Simulation summary

crystal; space group; system; experiment; method; remark; calculated lowest direct band-gap energy E_dir [eV]
MgZnO2; P3m1; -; MgZnO2 (alloy, P63mc): band gap 4.5 eV (film); HSE06@PBE; -; 3.585
Mg₂SSe; No. 166; -; -; GW (G0W0@PBE); -; 4.081
HfSnSe₄; -; two-dimensional (2D) nanosheet; -; HSEsol; -; 1.006
Mg3Hg2ZnTe6; P3m1; -; -; rVV10+SOC; doubtful: the gap is so narrow that the bands may be crossed or inverted; 0.058
rock-salt AgBr; Fm-3m; at 2 GPa; AgBr (phase not stated) at ambient pressure: smallest direct gap 4.44 eV (4.2 K, exciton peak plus binding energy, optical absorption); GW (G0W0@PBE); -; 3.819
CsRbPdIBr5; Imm2; +3% shear strain between [010] and [100]; -; DFT-PBEsol; doubtful: the gap is so narrow that the bands may be crossed or inverted; 0.175
LaBiAl₂O₆; No. 155; +2.25% [11̄00]/[0001] shear strain; -; WC; doubtful: the cells may differ in a second way, such as a distortion that only some of them made, so their differences needn't come from the stated change; 2.890
AgP₂ (silver diphosphide); No. 14; biaxially strained by +1% in the (001) plane; -; HSE06@PBE; -; 1.279
In3P2As; P3m1; -; -; DFT (LDA); -; 0.162
ferroelectric lithium metaniobate; -; initial space group Cc; smallest direct gap 3.8 eV (single crystal, optical absorption); HSE06@PBE; -; 5.484
In₄Al₄As₇Sb; No. 6; biaxially strained by -1% in the (001) plane; -; HSE06@PBE; -; 0.937
Be₄Se₃S; No. 215; -; -; GW (G0W0@PBE); -; 3.683
NaLi₂CuHfSe₄; No. 111; -; -; DFT-HSE06; -; 3.612
SrPbGe₂O₆; No. 123; [001] axis strained uniaxially by +2.25%; -; DFT-r2SCAN; doubtful: the gap is so narrow that the bands may be crossed or inverted; 0.537
rock salt barium monoselenide; -; biaxially strained by +1.5% in the (001) plane; unstrained BaSe (NaCl structure, Fm-3m): smallest direct gap 3.66 eV (2 K, at X); WC; -; 2.070
ZrC; R3m; -; -; DFT-HSE06; -; 1.437
NaLiTa2O6; R32; +3% uniaxial strain along [1-100]; -; HSE06@PBE; -; 4.728
GeSi₃; No. 115; -; -; PBE0@PBE; -; 1.791
Sr₂HfSnO₆; No. 87; -; -; optB88-vdW; -; 3.699
CuAu-type InGaP₂; -; -; Ga0.5In0.5P (alloy, F-43m): band gap 1.85 eV (direct); PW91; -; 0.721
α-molybdenum(IV) telluride; -; biaxially strained by -1% in the (0001) plane; unstrained MoTe2 (P63/mmc): smallest direct gap 1.03 eV (room-temperature photoluminescence); GW (G0W0@PBE); -; 1.381
WO₃ (tungstia); No. 14; -; WO3 (monoclinic, P21/c): band gap 2.8 eV; DFT (LDA); -; 1.581
HfZr₄O₁₀; No. 166; -; -; HSEsol; -; 5.285
cinnabar-type mercury(II) selenide; -; biaxially strained by +1.5% in the (101̄0) plane; unstrained HgSe (F-43m): band gap 0.0 eV (zero-gap material); GW (G0W0@PBE); -; 1.129